DFT results

r2SCAN+rVV10 predicts that orthorhombic Cs2AgVS4 (#70) has a calculated band gap of 1.61 eV. rVV10 gives 2-MnP4 (P-1) a volume of 15.1 Å³/atom. As measured, it has a volume of 14.61 Å³/atom (diffraction). r2SCAN+D4 predicts that wurtzite InN (P63mc) has an elastic constant C33 of 230 GPa, an elastic constant C44 of 50.8 GPa and an elastic constant C66 of 56.6 GPa. In experiments on InN (P63mc), the C33 is 265 GPa (film, grazing-incidence inelastic x-ray scattering), the C44 is 55 GPa (film, grazing-incidence inelastic x-ray scattering) and the C66 is 58 GPa (film, grazing-incidence inelastic x-ray scattering). revPBE gives wurtzite GaN (P63mc) a lattice constant a of 3.237 Å and a lattice constant c of 5.271 Å. As measured, it has a = 3.19, c = 5.189 Å (wurtzite, 298 K). optB88-vdW predicts that portlandite calcium hydroxide (remark: without LO-TO splitting) has a top optical phonon of 3637 cm-1. Measurements on it find a highest zone-centre phonon of 3640 cm⁻¹ (portlandite, powder, FTIR transmittance in KBr pellet). revPBE gives YbTe (Fm-3m) (remark: the same as without the splitting, since it is a metal in revPBE) a highest phonon at Γ with LO-TO splitting of 103 cm⁻¹. Experimentally, it has a zone-centre LO phonon of 145 cm⁻¹ (IR). B3LYP gives spinel zinc gallate an isotropic shear modulus of 87.4 GPa, an isotropic Young's modulus of 226 GPa, an isotropic Poisson's ratio of 0.294, an elastic constant C11 of 256 GPa, an elastic constant C12 of 147 GPa and an elastic constant C13 of 147 GPa. When it is measured, the Young's modulus is 227 GPa (polycrystal). rVV10 gives pyrite FeS2 (Pa-3) an elastic constant C33 of 362 GPa, an elastic constant C44 of 102 GPa and an elastic constant C66 of 102 GPa. In the lab, FeS2 (Pa-3) shows a C44 of 107 GPa (pyrite). r2SCAN+rVV10 predicts that cohenite (iron carbide) has a volume of 9.5 Å³/atom. In the lab, it shows a volume of 9.71 Å³/atom (diffraction). PBE0 predicts that α-germanium monosulfide has a lattice constant a of 10.854 Å, a lattice constant b of 3.591 Å and a lattice constant c of 4.505 Å. As measured, GeS (Pnma) has a = 10.481, b = 3.646, c = 4.299 Å (diffraction, on the paper's own axes). r²SCAN gives titanium aluminum carbide 312 MAX phase a volume of 12.7 Å³/atom. r2SCAN-L gives AgGaTe2 (I-42d) an energy of formation of -0.32 eV/atom. In the lab, it shows a formation enthalpy of -119.6 kJ/mol (298 K, EMF). PBEsol predicts that monoclinic samarium niobate has a volume of 12.7 Å³/atom. r2SCAN+D3 predicts that rock-salt cerium nitride has a volume of 16.2 Å³/atom. As measured, CeN (Fm-3m) has a volume of 15.73 Å³/atom (diffraction). r2SCAN+rVV10 predicts that PbCl2-type ThS2 (Pnma) has a volume of 22.4 Å³/atom. Measurements on it find a volume of 22.25 Å³/atom (diffraction). r2SCANh gives Bi2Fe4O9 (Pbam) (on the r2SCAN+U structure) a calculated band gap of 3.02 eV. As measured, it has a band gap of 2.1 eV (approximate value).